Simulation summary

monoclinic KNa₂B₃O₆ (space group C2/c); DFT-r2SCAN; average volume per atom: 11.9 Å³/atom
rhombohedral PbSb₂Se₂S₂ (space group R3̄m); r2SCAN+rVV10; average volume per atom: 26.2 Å³/atom
monoclinic LiMg₂InS₄ (space group P2/m); DFT-r2SCAN; average volume per atom: 18.1 Å³/atom
La2IrI (space group R-3m); r2SCAN+rVV10; average volume per atom: 31.5 Å³/atom
tetragonal YSi₃ (space group I4/mmm); DFT-r2SCAN; average volume per atom: 17.7 Å³/atom
orthorhombic CsRbPdP₂ (space group Cmcm); r2SCAN+rVV10; average volume per atom: 30.1 Å³/atom
orthorhombic Ag₅PS₄Cl₂ (space group Amm2); DFT-r2SCAN; average volume per atom: 21.6 Å³/atom [measured: volume = 21.53 Å³/atom (diffraction)]
tetragonal Cs₂TiOF₄ (space group P4/nmm); r2SCAN+rVV10; average volume per atom: 21.1 Å³/atom
monoclinic VH₂BO₅ (space group Cc); DFT-r2SCAN; average volume per atom: 8.7 Å³/atom
monoclinic Cs₃InF₆ (space group P2₁/c); DFT-r2SCAN; average volume per atom: 22.7 Å³/atom
hexagonal TiBeB₄ (space group P6/mmm); DFT-r2SCAN; average volume per atom: 8.0 Å³/atom
NaB2 (space group P6/mmm); DFT-r2SCAN; average volume per atom: 11.4 Å³/atom
half-Heusler MgNiSb; DFT-r2SCAN; average volume per atom: 18.3 Å³/atom
orthorhombic HgBr₂ (space group Pbcn); r2SCAN+rVV10; average volume per atom: 32.1 Å³/atom [measured: HgBr2 (Cmc21): volume = 32.73 Å³/atom (diffraction)]
hexagonal Th₄Si₃Te₂ (space group P6̄m2); DFT-r2SCAN; average volume per atom: 27.3 Å³/atom
trigonal CsCu₃S₂ (space group P3̄m1); r2SCAN+rVV10; average volume per atom: 26.2 Å³/atom
monoclinic NbMoO₅(OH) (space group P2₁); DFT-r2SCAN; average volume per atom: 11.2 Å³/atom
ZrSnTe (space group P4/nmm); r2SCAN+rVV10; average volume per atom: 24.3 Å³/atom
monoclinic KNa(NO₂)₂ (space group C2/m); DFT-r2SCAN; average volume per atom: 15.5 Å³/atom
tetragonal RhNbO₄ (space group I4̄m2); vdW-DF-cx; average volume per atom: 12.4 Å³/atom
trigonal HfTiCCl₂ (space group P3m1); r2SCAN+rVV10; average volume per atom: 16.6 Å³/atom
Al(N3)Cl2 (space group C2/m); r2SCAN+rVV10; average volume per atom: 17.6 Å³/atom
cubic RhBe (space group Pm3̄m); DFT-r2SCAN; average volume per atom: 10.6 Å³/atom
tetragonal Ba₂OSe (space group P4/nmm); HSE06+D3; average volume per atom: 28.0 Å³/atom